{"compound": "Cl3 Fe1 Rb1", "space_group": "Pm-3m, No. 221", "system": "-1.5% uniaxial strain along [001]", "method": "LDA+U", "remark": "doubtful: the average over energy may be far from the value at the Fermi level itself, and can even change the other way", "electronic DOS in a window of about ±0.4 eV centered on the Fermi energy [states/eV per atom]": 0.820}
{"compound": "O1 Sc2", "space_group": "P-3m1, No. 164", "method": "hybrid DFT (HSE06)", "remark": "doubtful: it includes the strain energy of another functional's geometry", "ΔE_f [eV atom⁻¹]": -2.01}
{"compound": "C3 N2 Ti6", "space_group": "C2/m, No. 12", "system": "-3% biaxial strain in the (010) plane", "method": "DFT (PBEsol)", "volume [A^3/atom]": 10.1}
{"compound": "Ni5FeCo4", "space_group": "P4/mmm", "method": "WC", "net magnetization [μB/atom]": 1.26}
{"compound": "Au1 Ba2 Ca1", "space_group": "Pmmn, No. 59", "method": "DFT (r2SCAN)", "b-axis length [Å]": 11.32, "c-axis lattice parameter [Å]": 7.447, "ρ [g/cm3]": 4.735, "average nearest-neighbor distance [Å]": 3.168}
{"compound": "Ge1 Sc2 Te4", "space_group": "I-4, No. 82", "method": "hybrid DFT (HSE06)", "ρ [g/cm3]": 4.226, "average nearest-neighbor distance [Å]": 2.809, "cell parameter a [Å]": 6.427, "c-axis lattice parameter [Å]": 12.80, "mean distance between the scandium site and the 4 closest atoms [Å]": 2.799}
{"compound": "Zn1 Zr5", "space_group": "P4/mmm, No. 123", "method": "DFT (PBEsol)", "remark": "without LO-TO splitting", "highest Γ-point phonon frequency [cm-1]": 193}
{"compound": "Nb2V3Mo", "space_group": "R-3m", "system": "-1% biaxial strain in the (0001) plane", "method": "DFT (PBEsol)", "remark": "doubtful: the average over energy may be far from the value at the Fermi level itself, and can even change the other way", "electronic DOS in a window of about ±0.2 eV centered on the Fermi energy [states/eV per atom]": 0.780}
{"compound": "NaAu3GeTe4", "space_group": "P-43m", "method": "DFT (LDA)", "remark": "doubtful: it includes the strain energy of another functional's geometry", "ΔE_f [eV atom⁻¹]": 0.04}
{"compound": "Zr2TiV6Mn3", "space_group": "Immm", "system": "-1% uniaxial strain along [001]", "method": "MACE-MPA-0 (machine-learned potential)", "volume [A^3/atom]": 14.2}
{"compound": "Bi1 I4 Te2", "space_group": "P-1, No. 2", "method": "PET-OMat-S+D3(BJ) (machine-learned potential)", "Voigt–Reuss–Hill shear modulus [GPa]": 5.13, "E_Hill [GPa]": 12.99, "Poisson's ratio (Hill)": 0.265}
{"compound": "Ba5ZnCd5", "space_group": "Amm2", "system": "+2% biaxial strain in the (001) plane, other dimensions held", "method": "DFT (r2SCAN)", "electronic DOS in a window of about ±0.4 eV centered on the Fermi energy [states/eV per atom]": 0.881, "E_strained − E_unstrained [meV/atom]": 4.503, "average in-plane stress (σ_xx + σ_yy)/2 (tensile > 0) [GPa]": 0.968}
{"compound": "NaAu3ZrSe2S2", "space_group": "Cmm2", "method": "r²SCAN+SOC", "CBM effective mass [mₑ]": 0.12}
{"compound": "B2 VRu", "system": "at 16 GPa", "measured": "VRu (Pm-3m) at ambient pressure: volume 13.37 Å³/atom (diffraction)", "method": "vdW-DF-cx", "volume [A^3/atom]": 12.6}
{"compound": "LaNiSb", "space_group": "P63/mmc", "method": "PET-OMat-S (machine-learned potential)", "ΔE_f [eV atom⁻¹]": -0.88}
{"compound": "MgCd2ZnTe4", "space_group": "R3m", "system": "R3m order with 10% unlike pairs", "method": "GAM", "remark": "doubtful: it includes the strain energy of another functional's geometry", "ΔE_f [eV atom⁻¹]": -0.35}
{"compound": "Hg1 Ni2 O4", "space_group": "Fd-3m, No. 227", "method": "PBE+U", "cell parameter a [Å]": 8.723}
{"compound": "Ba2 Mn1 O2 S1 Se1 Zn1", "space_group": "P3m1, No. 156", "system": "spins ferromagnetic", "method": "DFT (PBEsol)", "largest local spin magnetic moment μ_spin [μ_B]": 4.199}
{"compound": "Al3 As6 B1 Ga2", "space_group": "Cm, No. 8", "system": "-1.2% biaxial strain in the (010) plane", "method": "PET-OMAD-S (machine-learned potential)", "volume [A^3/atom]": 20.8}
{"compound": "Ag1 Bi2 Pd9", "space_group": "P4/mmm, No. 123", "system": "at 6 GPa", "method": "r²SCAN-L", "electronic DOS in a window of about ±0.4 eV centered on the Fermi energy [states/eV per atom]": 0.612}
{"compound": "Al2 Ba1 Hf1 O6", "space_group": "R-3, No. 148", "method": "DFT (PBEsol)", "low-frequency dielectric constant": 13.3}
{"compound": "Al3 As6 Ga4 In1 Sb2", "space_group": "Cm, No. 8", "method": "DFT (r2SCAN)", "CBM effective mass [mₑ]": 0.08}
{"compound": "Ne", "space_group": "Im-3m, No. 229", "system": "at 1.5 GPa", "method": "r²SCAN+D3(BJ)", "remark": "doubtful: two programs disagree under rVV10", "volume [A^3/atom]": 14.6}
{"compound": "Al1 Ni1 Zn2", "space_group": "P6_3/mmc, No. 194", "method": "DFT (PBEsol)", "electronic DOS in a window of about ±0.2 eV centered on the Fermi energy [states/eV per atom]": 0.257}
{"compound": "C22H12N2O2S", "space_group": "P-1, No. 2", "system": "at 3 GPa", "method": "PET-OMat-S+D3(BJ) (machine-learned potential)", "remark": "without LO-TO splitting", "highest Γ-point phonon frequency [cm-1]": 3204}
{"compound": "As1 La1 Pd2 Sb1", "space_group": "P4/nmm, No. 129", "method": "DFT (r2SCAN)", "ΔE_f [eV atom⁻¹]": -1.02}
{"compound": "Ag1 Al1 Cu1 Sc1", "space_group": "F-43m, No. 216", "method": "PET-OMat-S (machine-learned potential)", "Voigt–Reuss–Hill shear modulus [GPa]": 31.81, "E_Hill [GPa]": 86.24, "stiffness matrix element C11 [GPa]": 119.5, "stiffness matrix element C12 [GPa]": 89.66, "stiffness matrix element C44 [GPa]": 52.55, "Poisson's ratio (Hill)": 0.356}
{"compound": "Co4 Nb1 Ti3", "space_group": "R-3m, No. 166", "method": "DFT (r2SCAN)", "electronic DOS in a window of about ±0.2 eV centered on the Fermi energy [states/eV per atom]": 0.671, "degree of spin polarisation around E_F [%]": 67.01, "largest local spin magnetic moment μ_spin [μ_B]": 1.497}
{"compound": "Ga5 Pt1 Ru4", "space_group": "P4/mmm, No. 123", "method": "DFT (LDA)", "theoretical E_g [eV]": 0.00}
{"compound": "Co1 Fe8 Ni1", "space_group": "P3m1, No. 156", "method": "DFT (PBEsol)", "electronic DOS in a window of about ±0.2 eV centered on the Fermi energy [states/eV per atom]": 1.249, "degree of spin polarisation around E_F [%]": -1.63, "largest local spin magnetic moment μ_spin [μ_B]": 1.373}
{"compound": "N3 Nb1 V1 Zr1", "space_group": "Imm2, No. 44", "system": "-1.6% biaxial strain in the (001) plane", "method": "MACE-MPA-0 (machine-learned potential)", "E_strained − E_unstrained [meV/atom]": 6.524, "average in-plane stress (σ_xx + σ_yy)/2 (tensile > 0) [GPa]": -6.213}
{"compound": "Ba2SnGeO6", "space_group": "P4/mmm", "method": "rSCAN", "theoretical minimum direct band gap [eV]": 1.082}